Simulation summary

crystal & symmetry & case & observed & functional & result \\
\hline
Sn2GeSi & P-4m2 & - & - & SevenNet-l3i5 (machine-learned potential) & lowest optical phonon at the zone centre (negative if imaginary) 74.93 cm⁻¹ \\
B$_2$Co$_2$La & I4/mmm, No. 139 & [001] axis strained by +3%, remaining dimensions unchanged & unstrained B2Co2La (I4/mmm): resistivity 70 μΩ cm (polycrystal, 300 K, DC four-probe) & DFT-PBEsol & lowest optical phonon at the zone centre (negative if imaginary) 116.2 cm⁻¹; resistivity from phonons at 300 K (in the basal plane) 26.51 μΩ cm; resistivity from phonons at 300 K (along c) 18.33 μΩ cm; electron-phonon coupling constant λ 0.338; electrons' mean free path at 300 K 6.728 nm \\
BeCdSSe & P3m1, No. 156 & - & - & MACE-MPA-0+D3(BJ) (machine-learned potential) & lowest optical phonon at the zone centre (negative if imaginary) 64.96 cm⁻¹ \\
delafossite CuInO2 & R-3m & - & - & DFT-PBE & lowest optical phonon at the zone centre (negative if imaginary) 122.0 cm⁻¹ \\